[r2SCAN] W2B7 [No. 194]: mean atomic volume = 8.5 Å3/atom
[r2SCAN] Cs2K2Ta4S11 [C2]: mean atomic volume = 29.2 Å3/atom
[r2SCAN+rVV10] SrAgO2 [No. 63]: mean atomic volume = 15.6 Å3/atom
[r2SCAN+rVV10] BiPoBr [P-3m1]: mean atomic volume = 36.3 Å3/atom
[PBE] Zr2TiN3 [No. 139]: mean atomic volume = 11.4 Å3/atom
[r2SCAN+rVV10] KSmTe2 [R-3m]: mean atomic volume = 36.2 Å3/atom
[r2SCAN+rVV10] LiInSnTe4 [I-4]: mean atomic volume = 34.2 Å3/atom
[LDA] LiBa2Cd [No. 225]: mean atomic volume = 35.0 Å3/atom
[r2SCAN+rVV10] In3Sb2Te3 [No. 166]: mean atomic volume = 29.2 Å3/atom
[r2SCAN+rVV10] Hf2TaRe [Fm-3m]: mean atomic volume = 18.4 Å3/atom
[r2SCAN] KLiO [Cmce]: mean atomic volume = 14.5 Å3/atom
[r2SCAN] RuAsO4 [No. 65]: mean atomic volume = 10.1 Å3/atom
[r2SCAN] Ca3Cu8Sn4 [No. 186]: mean atomic volume = 18.3 Å3/atom
[r2SCAN+rVV10] BHS [R3m]: mean atomic volume = 12.8 Å3/atom
[r2SCAN] Cs3AgO [R-3]: mean atomic volume = 42.3 Å3/atom
[r2SCAN] Ni4Be3Zn [No. 123]: mean atomic volume = 9.4 Å3/atom
[r2SCAN] NdAu2Si2 [No. 139]: mean atomic volume = 19.0 Å3/atom [expt.: volume = 18.63 Å³/atom (diffraction)]
[r2SCAN] Zr6CuTe2 [No. 189]: mean atomic volume = 21.5 Å3/atom
[r2SCAN] Ti2Be3Zn [No. 166]: mean atomic volume = 12.0 Å3/atom
[r2SCAN] Ga3SbO7 [No. 161]: mean atomic volume = 11.5 Å3/atom
[PBEsol] Bi2Nb3S6 [No. 189]: mean atomic volume = 22.1 Å3/atom
[r2SCAN] FeInN2 [No. 33]: mean atomic volume = 13.3 Å3/atom
[r2SCAN] Li6MgTiN4 [P-43m]: mean atomic volume = 9.4 Å3/atom
[r2SCAN] SrCoRuAs2 [No. 119]: mean atomic volume = 19.1 Å3/atom
[r2SCAN] Th3Sb2Te [P4/mmm]: mean atomic volume = 28.9 Å3/atom
[rev-vdW-DF2] ZrSn2F8 [No. 5]: mean atomic volume = 16.9 Å3/atom
[r2SCAN+rVV10] MoO3-II [P21/m]: mean atomic volume = 12.3 Å3/atom [expt.: MoO3 (Pnma): volume = 12.68 Å³/atom (293 K, diffraction)]
[r2SCAN+rVV10] PbSb2S4 [No. 166]: mean atomic volume = 24.8 Å3/atom
[r2SCAN] CdZnCl4 [No. 82]: mean atomic volume = 28.2 Å3/atom
[r2SCAN+rVV10] KNa2Ni2N2 [No. 65]: mean atomic volume = 17.2 Å3/atom
[r2SCAN] TaIn3 [No. 139]: mean atomic volume = 20.7 Å3/atom
[r2SCAN+rVV10] Ta2SbS4 [No. 164]: mean atomic volume = 20.6 Å3/atom